DFT results

| Compound | Symmetry | Method | Result | experiment |
|---|---|---|---|---|
| Rb$_2$SBr$_6$ | Fm-3m | HSE06 | computed smallest direct gap 2.35 eV; computed SOC-corrected band gap 1.91 eV | - |
| CoSbS | Pbca | HSE06 | computed smallest direct gap 1.34 eV; computed SOC-corrected band gap 1.32 eV; computed lowest direct bandgap including spin-orbit interaction 1.34 eV | band gap = 0.69 eV (polycrystal, Arrhenius slope of the intrinsic resistivity above 700 K), band gap = 0.5 eV (pararammelsbergite type, thermal gap, from data above 600 K, resistivity vs temperature) |
| Ta$_2$Ba$_4$O$_9$ | P6$_3$/m | HSE06 | computed smallest direct gap 5.62 eV; computed SOC-corrected band gap 5.58 eV; computed lowest direct bandgap including spin-orbit interaction 5.61 eV | - |
| CoLa$_6$Br$_{10}$ | P-1 | HSE06 | computed smallest direct gap 0.87 eV | - |
| C$_{12}$H$_{15}$Br$_3$ | P-1 | r2SCAN+rVV10 | computed smallest direct gap 3.39 eV | - |
| Ru$_3$LaBa$_4$O$_{12}$ | C2/m | HSE06 | computed smallest direct gap 1.65 eV | - |
| HgK$_2$GeSe$_4$ | I-42m | HSE06 | computed smallest direct gap 2.43 eV; computed SOC-corrected band gap 2.25 eV; computed lowest direct bandgap including spin-orbit interaction 2.42 eV | - |
| C$_{10}$H$_{20}$O$_6$ | P2$_1$ | HSE06 | computed smallest direct gap 7.18 eV; computed SOC-corrected band gap 7.18 eV | - |
| HfFeBi$_2$O$_6$ | P2$_1$/c | HSE06 | computed smallest direct gap 2.95 eV; computed SOC-corrected band gap 2.31 eV | - |
| LiTl3Mn2Cl8 | P-3m1 | HSE06 | computed smallest direct gap 4.86 eV; computed SOC-corrected band gap 4.41 eV | - |
| CdTl$_3$K$_3$I$_8$ | R-3m | r2SCAN+rVV10 | computed smallest direct gap 2.96 eV; computed SOC-corrected band gap 2.46 eV | - |
| NbInCoS$_3$ | P2$_1$/m | HSE06 | computed smallest direct gap 0.79 eV | - |